Calculated properties

GaTaSeCl4 (space group C2), ε_[100] = -3%, uniaxial; rev-vdW-DF2; E_strained − E_unstrained 2.099 meV atom⁻¹; uniaxial stress (+ tensile, − compressive) -0.677 GPa
GaNiF6 (space group R-3); PBEsol+U; maximum atom-resolved spin moment 2.342 Bohr magnetons
Al6Ir2CoTi3 (space group Cmmm), external pressure of 20 GPa; HSE06; softest optical mode frequency at q = 0 (negative if unstable) 129.6 cm^-1
ordered Mg0.5Cd0.5As2 (space group F222); B1WC; calculated Eg 1.61 eV
rock-salt NaBr (space group Fm-3m); HSE06+BSE; refractive index at 589 nm including excitonic effects 1.908 [expt.: refractive index 1.641 (at 589 nm, 298 K)]
CuRh3Ca2 (space group R-3m); r²SCAN; D(E) averaged from about 0.2 eV below to about 0.2 eV above EF 0.908 states/eV per atom
BiSBr (space group P21/m), +1.6% equibiaxial strain in (100), other strain components zero; HSE06+D3; calculated lowest direct bandgap 2.622 eV; E_strained − E_unstrained 2.299 meV atom⁻¹; average in-plane normal stress (+ tensile, − compressive) 0.754 GPa [expt.: BiSBr (Pnma): smallest direct gap 2.03 eV (film, photothermal deflection spectroscopy)]
Hf2VMoGa2 (space group P-4m2); HSE06; average volume per atom 17.0 Å³/atom